Computed values

According to hybrid DFT (HSE06), B2PSb (space group No. 115) (applied [110]–[001] shear of +2.25%) has a calculated band gap E_g of 1.17 eV.
According to MACE-MPA-0 (machine-learned potential), Mg4ZrSnO8 (space group No. 10) has a shear sound speed (polycrystalline) of 4.100 km/s and a θ_D^el of 597.5 K.
At the N12-SX level, lead hafnium oxide (space group No. 160) (-2.25% biaxial strain parallel to (0001), zero out-of-plane strain) shows a calculated E_g^dir of 4.249 eV. In the lab, unstrained PbHfO3 (perovskite, Pbam) shows a band gap of 3.4 eV (optical measurement).
At the AM05 level, HfTiNbN3 (space group No. 107) shows an electronic density of states near the Fermi level (within about 0.4 eV) of 0.403 states/eV per atom.
According to PET-OMAD-S (machine-learned potential), Ca2MgPd2 (space group No. 71) (under biaxial strain of +1.6% in the (001) plane) has a lowest zone-center optical phonon frequency (negative if imaginary) of 92.18 cm⁻¹.
At the hybrid DFT (HSE06) level, Bi2MoO6 (space group No. 121) shows a heat of formation of -1.45 eV per atom.
At the DFT (PBEsol) level, ordered Ga0.5Al0.5Sb (space group No. 160) (+2.4% biaxial strain parallel to (0001), zero out-of-plane strain) shows a strain energy E_s of 11.60 meV atom⁻¹ and a mean in-plane normal stress in the tension-positive convention of 2.761 GPa.
According to DFT (PBEsol), B2NP (space group P-4m2) has a heat of formation of -0.46 eV per atom.
According to MS0, Ir2PdCd3 (space group Cmmm) has an electronic density of states near the Fermi level (within about 0.2 eV) of 0.540 states/eV per atom.
At the DFT (PBEsol) level, Zr2Si2TeSe (space group No. 99) (under biaxial strain of +1% in the (110) plane) (remark: without LO-TO splitting) shows a top zone-centre optical mode of 334 cm⁻¹.
At the PET-OMAD-S (machine-learned potential) level, Mg2CuAlSe4 (space group No. 121) shows a heat of formation of -0.89 eV per atom.
According to DFT-LDA, Li4OBr2 (space group No. 139) has a total (electronic + ionic) dielectric constant of 11.9.
According to revTPSS, V2NbFe (space group Fm-3m) has a calculated band gap E_g of 0.00 eV.
At the DFT (r2SCAN) level, SnSi2 (space group No. 141) (under biaxial strain of -0.75% in the (001) plane) shows an out-of-plane strain normal to (001) of 0.573 %.
According to M06-SX, Ga3Al3TeSe2S3 (space group No. 157) (remark: doubtful: it includes the strain energy of another functional's geometry) has an E_mix (ref. GaAlTeS and GaAlSeS, both P3m1) of -1.256 meV atom⁻¹.
According to MACE-MPA-0 (machine-learned potential), HfNi4Cu (space group F-43m) has a lowest zone-center optical phonon frequency (negative if imaginary) of 103.6 cm⁻¹.
According to DFT (PBEsol), Ta2NbTiN4 (space group No. 25) (same cell size and shape as Ta2NbVN4) has an electrical resistivity at 300 K of 22.8 μΩ-cm.
At the DFT (PBEsol) level, AuSn2In (space group I4/mmm) shows a heat of formation of 0.00 eV per atom.
According to WC, Hf2LiIn (space group No. 123) has an electronic density of states near the Fermi level (within about 0.2 eV) of 0.456 states/eV per atom and an average v_F of 3.194 10⁵ m/s.
According to DFT (r2SCAN), Ag5InF8 (space group I-4) has a bulk elastic modulus of 79 GPa.
According to DFT (r2SCAN), dirubidium oxide (space group No. 136) (remark: without LO-TO splitting) has a top zone-centre optical mode of 256 cm⁻¹.
At the DFT-LDA level, WMo3S8 (space group P-6m2) shows an average volume per atom of 16.9 Å^3/atom.
According to vdW-DF3-opt1, BaHfIrAl (space group No. 216) has a heat of formation of 0.04 eV per atom.
At the BEEF-vdW level, ordered Rb0.8K0.2H (space group No. 166) (under biaxial strain of -2% in the (0001) plane) shows a strain energy E_s of 2.039 meV atom⁻¹ and a mean in-plane normal stress in the tension-positive convention of -0.541 GPa.
At the TM level, Rh2Ga2Ge (space group No. 164) (same cell size and shape as Co2Ga2Ge) shows an electronic density of states near the Fermi level (within about 0.2 eV) of 0.344 states/eV per atom.
At the DFT (PBEsol) level, CaCd2ZnTe4 (space group No. 82) shows a θ_D^el of 137.6 K.
At the PET-OMAD-S (machine-learned potential) level, Li2SrBr4 (space group No. 12) shows an average volume per atom of 29.8 Å^3/atom.
According to HSE06+D3, PtS2Cl2 (space group C2/m) (+0.8% uniaxial strain along [010]) has a lowest zone-center optical phonon frequency (negative if imaginary) of 99.60 cm⁻¹.
At the DFT (r2SCAN) level, ordered HgSe0.125Te0.875 (space group No. 156) shows a lowest zone-center optical phonon frequency (negative if imaginary) of 11.81 cm⁻¹.
At the DFT (PBEsol) level, TiCo4Cu3 (space group No. 139) shows a density of 8.751 g/cc, a mean nearest-neighbor separation of 2.493 Å, a unit-cell parameter a of 3.556 Å, a unit-cell parameter c of 14.23 Å and an average distance from the Cu site to its 8 nearest neighbors of 2.507 Å.
At the HSE06+D3(BJ) level, calcium chloride iodide (space group No. 12) shows an average volume per atom of 32.8 Å^3/atom.
According to DFT (PBEsol), Cd4ZnGa (space group No. 123) has an electronic density of states near the Fermi level (within about 0.2 eV) of 0.321 states/eV per atom, an intraband plasma frequency ω_p (isotropic average) of 8.823 eV, an in-plane Drude plasma frequency of 9.130 eV, a c-axis Drude plasma frequency of 8.175 eV, a product of resistivity and electron mean free path, averaged over directions of 8.738 10⁻¹⁶ Ω m² and a (ρλ)_ab of 8.370 10⁻¹⁶ Ω m².